Calculated properties

TaVO5 (#10) (pressurized to 10 GPa) was studied in MACE-MPA-0 (machine-learned potential), where its atomic volume equals 12.1 Å^3/atom. Experimentally, TaVO5 (Pnma) at ambient pressure has a volume of 16.19 Å³/atom (diffraction).
Within PBEsol, Zn2SeS (P-4m2) is found to have an atomic volume of 20.7 Å^3/atom.
Within PBEsol, Tl2InGaSe4 (I-42m) is found to have an atomic volume of 26.1 Å^3/atom.
Within PBEsol, CrMoCN (#156) is found to have an atomic volume of 10.9 Å^3/atom.
monoclinic zirconium(IV) oxide was studied in rigid-ion Morse (force field), where its atomic volume equals 11.8 Å^3/atom. When it is measured, the volume is 11.74 Å³/atom (diffraction).
Within r2SCAN, CsKH6SnO6 (#146) (ε_biax = +2% in the (0001) plane) is found to have an atomic volume of 11.7 Å^3/atom.
Within r2SCAN, HfGeO4 (hafnium germanate) (#88) is found to have an atomic volume of 10.3 Å^3/atom. In experiments on it, the volume is 10.34 Å³/atom (diffraction).
Within non-SCC DFTB (tight binding), SiO2 (silicon(IV) oxide) (#15) (-3% strain applied along the [010] axis) is found to have an atomic volume of 13.3 Å^3/atom. Experiment gives unstrained SiO2 (C2/c) a volume of 17.22 Å³/atom (diffraction).